When SbSBr (Pnma) is measured, the volume is 26.01 Å³/atom (diffraction). According to r2SCAN+D3, orthorhombic SbSBr (space group Pnma) has an average volume per atom of 26.9 Å^3/atom.
Experiment gives TiOs (Pm-3m) a volume of 14.47 Å³/atom (diffraction). At the PBEsol level, B2 TiOs (space group Pm-3m) shows an average volume per atom of 14.3 Å^3/atom.
Measurements on Cu3Sn (Cmcm) find a volume of 14.27 Å³/atom (293 K, diffraction). According to rVV10, epsilon-Cu3Sn (space group Cmcm) has an average volume per atom of 14.9 Å^3/atom.
According to r2SCAN-L, monoclinic KSb5S8 (space group Pc) has an average volume per atom of 27.2 Å^3/atom.
When PbBi2S4 (Pnma) is measured, the volume is 25.19 Å³/atom (diffraction). According to optB88-vdW, galenobismutite (PbBi2S4) has an average volume per atom of 25.5 Å^3/atom.
Experiment gives K2Si4O9 (P63/m) a volume of 12.00 Å³/atom (diffraction). At the HSE06 level, wadeite-type K2Si4O9 shows an average volume per atom of 12.1 Å^3/atom.
Experiment gives ErFeO3 (Pnma) a volume of 11.15 Å³/atom (diffraction). According to r2SCAN, ErFeO3 (space group Pnma) has an average volume per atom of 11.0 Å^3/atom.
At the RPBE level, epsilon-CoSi shows an average volume per atom of 11.1 Å^3/atom.
Measurements on RbI (Fm-3m) find a volume of 49.21 Å³/atom (diffraction). According to r2SCAN0, NaCl-type RbI has an average volume per atom of 50.4 Å^3/atom.
When BaSm2ZnO5 (Pnma) is measured, the volume is 14.64 Å³/atom (diffraction). According to r2SCANh, orthorhombic BaSm2ZnO5 (space group Pnma) has an average volume per atom of 14.5 Å^3/atom.
When Sr2Co2O5 (Ima2) is measured, the volume is 13.36 Å³/atom (diffraction). According to optB86b-vdW, orthorhombic Sr2Co2O5 (space group Ima2) has an average volume per atom of 12.9 Å^3/atom.
According to MS2, CaZnOS (space group P63mc) has an average volume per atom of 17.2 Å^3/atom.
In experiments on CsAuCl3 (I4/mmm), the volume is 30.49 Å³/atom (diffraction). At the PBEsol level, tetragonal CsAuCl3 perovskite shows an average volume per atom of 29.1 Å^3/atom.
In experiments on FeCr2O4 (Fd-3m), the volume is 10.50 Å³/atom (diffraction). At the r2SCAN+rVV10 level, spinel FeCr2O4 shows an average volume per atom of 10.3 Å^3/atom.
In the lab, MnSn2 (I4/mcm) shows a volume of 19.94 Å³/atom (157 K, diffraction). According to r2SCAN0, tetragonal MnSn2 (space group I4/mcm) has an average volume per atom of 22.3 Å^3/atom.
As measured, KOH (P21/c) has a volume of 14.04 Å³/atom (diffraction). At the r2SCAN0 level, monoclinic KOH (space group P21/c) shows an average volume per atom of 13.4 Å^3/atom.